DFT results

r²SCAN+rVV10 with HSE06 band edges gives Bi₂Se₃O₁₀(111̄) [C2/c] deposited on AlSb(110) [F4̄3m] a valence band offset of Bi₂Se₃O₁₀ with respect to AlSb of -3.01 eV and a conduction band offset of Bi₂Se₃O₁₀ with respect to AlSb of 0.124 eV.
r2SCAN meta-GGA gives RuEuSi₂(100) (P2₁/m) a WF of 2.7 eV.
r²SCAN+rVV10 with HSE06 band edges predicts that SrN₂O₆(100) [Pa3̄] deposited on Cu₂WS₄(001) [I4̄2m] has a valence band offset of SrN₂O₆ with respect to Cu₂WS₄ of -3.22 eV and a conduction band offset of SrN₂O₆ with respect to Cu₂WS₄ of 0.259 eV.
r²SCAN+rVV10 with HSE06 band edges predicts that R-3m NaHoS2(10-14) on Pa-3 PtP2(110), fit 2 (remark: 4f levels left out) has a valence band offset of NaHoS₂ with respect to PtP₂ of -1.30 eV and a conduction band offset of NaHoS₂ with respect to PtP₂ of 0.0547 eV.
r2SCAN meta-GGA gives the amorphous HfO₂/Ta₃W interface (remark: a learned potential made the glass; this method failed a lab check: effective work function on HfO₂) an effective work function of the metal on the dielectric of 3.73 eV.
r²SCAN+rVV10 gives Hf(0001) on Hf-ended SrHfO3(101) (orthorhombic perovskite structure) a film–substrate separation of 2.21 angstrom.
r²SCAN+rVV10 gives the MnTiO₃(101̄4) [R3̄]/BaSnF₆(011̄2) [R3̄] interface a W_sep of 1.15 J/m2, a shortest interfacial contact distance of 2.02 angstrom and an interfacial dipole shift of -0.340 eV.
r²SCAN+rVV10 with HSE06 band edges gives ZnSnSb₂(101) [I4̄2d] deposited on SnO₂(110) [P4₂/mnm], lattice match 2 a valence band offset of ZnSnSb₂ with respect to SnO₂ of 3.37 eV and a conduction band offset of ZnSnSb₂ with respect to SnO₂ of 0.875 eV.
r²SCAN+rVV10 gives Pnnm CuSe2(001) on Cmcm HfTe5(021) a W_sep of 0.281 J/m2, a shortest interfacial contact distance of 2.70 angstrom and a contact potential difference of 0.652 eV.
r²SCAN+rVV10 with HSE06 band edges gives Pm(0001) [P6₃/mmc]/KYS₂(101̄4) [R3̄m] (remark: this method failed a lab check: a barrier's change between two metals on one substrate; 4f levels left out) an n-type barrier height of 0.337 eV and a p-type barrier height of 2.92 eV.
r²SCAN+rVV10 with HSE06 band edges gives P63/mmc Zr3Al3C5(0001) on P212121 BaSiO3(001) (remark: this method failed a lab check: a barrier's change between two metals on one substrate) an n-type barrier height of 0.263 eV and a p-type barrier height of 6.20 eV.
r²SCAN+rVV10 with HSE06 band edges gives MgO(100) [Fm3̄m] deposited on YCuO₂(112̄0) [P6₃/mmc] a valence band offset of MgO with respect to YCuO₂ of -1.06 eV and a conduction band offset of MgO with respect to YCuO₂ of 1.71 eV.
r²SCAN+rVV10 gives the Pd(100) [Fm3̄m]/SrNbO₃(010) [Pnma] interface a W_sep of 2.88 J/m2, a shortest interfacial contact distance of 2.25 angstrom and a contact potential difference of 3.12 eV.
r²SCAN+rVV10 with HSE06 band edges predicts that ZrB₂(101̄1) [P6/mmm]/InGaP₂(112) [P4̄m2] [zincblende (110)] (remark: this method failed a lab check: a barrier's change between two metals on one substrate) has an n-type barrier height of 0.734 eV and a p-type barrier height of 1.05 eV.
As measured, Nb4Ba5O15 (P-3m1) has a band gap of 3.78 eV (powder, diffuse reflectance). an optimally tuned hybrid with spin-orbit coupling gives Nb₄Ba₅O₁₅ (P3̄m1) a computed bandgap energy of 4.7 eV.
r²SCAN+rVV10 predicts that the Al(110) [Fm3̄m]/Ag₂GeS₃(100) [Cmc2₁] interface has a shortest interfacial contact distance of 2.25 angstrom and an interfacial dipole shift of -0.675 eV.
r²SCAN+rVV10 with HSE06 band edges gives BaTe(100) [Fm3̄m] deposited on LaYO₃(100) [Pnma] a valence band offset of BaTe with respect to LaYO₃ of 1.82 eV and a conduction band offset of BaTe with respect to LaYO₃ of -2.50 eV.
r²SCAN+rVV10 predicts that P63/mmc BN(0001) on Fm-3m Cs2PtCl6(111) has a W_sep of 0.309 J/m2, a shortest interfacial contact distance of 3.36 angstrom and an interfacial dipole shift of -0.00138 eV.
r²SCAN+rVV10 with HSE06 band edges predicts that GeBi2Te4 on WSTe (remark: unreliable, as it has next to no gap; this method failed a lab check: barrier for holes) has a valence band offset of WSTe with respect to GeBi₂Te₄ of 0.655 eV.
r²SCAN+rVV10 with HSE06 band edges predicts that CdSe(0001)A [P6₃mc] deposited on NiTiO₃(0001) [R3̄] has a valence band offset of CdSe with respect to NiTiO₃ of 1.74 eV and a conduction band offset of CdSe with respect to NiTiO₃ of -0.971 eV.
r²SCAN+rVV10 gives the Re(101̄0) [P6₃/mmc]/MnBi(101̄1) [P6₃/mmc] interface a W_sep of 2.97 J/m2, a shortest interfacial contact distance of 2.52 angstrom and a contact potential difference of 1.29 eV.
r²SCAN+rVV10 gives the NbB(010) [Cmcm]/Nb₂B₃(010) [Cmcm] interface a W_sep of 7.11 J/m2, a shortest interfacial contact distance of 2.56 angstrom and a contact potential difference of -0.0191 eV.
r²SCAN+rVV10 predicts that Fd-3m C(110) on F-43m NbFeSb(110), fit 2 has a shortest interfacial contact distance of 2.05 angstrom.
r²SCAN+rVV10 predicts that the WS₂(0001) [P6₃/mmc]/Al₂O₃(0001) [R3̄c] interface has a W_sep of 0.463 J/m2, a shortest interfacial contact distance of 2.84 angstrom and an interfacial dipole shift of -0.603 eV.